Simulation summary

[PET-MAD-S 1.6+D3(BJ) (machine-learned potential)] ordered HgSe0.5S0.5 (P-4m2, tetragonal): bulk modulus = 53 GPa
[PBEsol] ScYO3 (P3m1, trigonal): volume = 12.1 Å³ per atom
[r²SCAN] Ga2InAs3 (Imm2, orthorhombic), at 1 GPa: volume = 24.2 Å³ per atom
[GFN1-xTB (tight binding)] TiO2 (P6222, hexagonal): volume = 17.0 Å³ per atom; vs experiment: TiO2 (P42/mnm): volume = 10.40 Å³/atom (diffraction)
[PBE0@PBE] In2GaAlO6 (Cm): computed smallest direct gap = 4.604 eV
[MACE-MPA-0 (machine-learned potential)] AgK3Cs2O2Te (P-4m2, tetragonal): formation energy = -1.03 eV per atom
[LDA] ZnGeN2 (R3m, rhombohedral), +0.8% biaxial strain in the (0001) plane: lattice constant a = 3.182 Å, lattice constant c = 15.53 Å, density = 6.071 g/cm³, mean distance to the nearest neighbour = 1.865 Å, shortest distance from Ge to its first shell of neighbours = 1.773 Å, longest distance from Ge to its first shell of neighbours = 1.965 Å
[PBEsol] SnTiSrBaO6 (F-43m, cubic), -1.5% biaxial strain in the (001) plane: computed smallest direct gap = 3.282 eV
[PBEsol] NbVK2O6 (Fm-3m, cubic): computed band gap = 0.55 eV
[GFN1-xTB (tight binding)] Ge5C3 (P-43m) (remark: without LO-TO splitting): highest zone-center phonon = 509 cm⁻¹
[HSE06] NbTaSc2O8 (P2, monoclinic), +2.4% uniaxial strain along [100], other dimensions held: computed band gap = 5.13 eV
[PBEsol] KSrHfBiO6 (P4/nmm) (remark: doubtful): density of states within about 0.4 eV of the Fermi level = 0.092 states/eV per atom
[PBE] Li2TaNbO6 (R3), -1.6% uniaxial strain along [0001]: volume = 10.8 Å³ per atom
[SevenNet-l3i5 (machine-learned potential)] matlockite PbFCl (P4/nmm, tetragonal): volume = 21.1 Å³ per atom; vs experiment: volume = 20.40 Å³/atom (diffraction)
[TPSS] Al5CuSe8 (F-43m, cubic) (remark: doubtful: it includes the strain energy of another functional's geometry): formation energy = -0.81 eV per atom
[PBE] ZnGePAs (I212121, orthorhombic), -2% uniaxial strain along [010]: lattice constant a = 5.631 Å, lattice constant b = 5.530 Å, lattice constant c = 11.19 Å, density = 4.648 g/cm³, mean distance to the nearest neighbour = 2.399 Å, shortest distance from Ge to its first shell of neighbours = 2.379 Å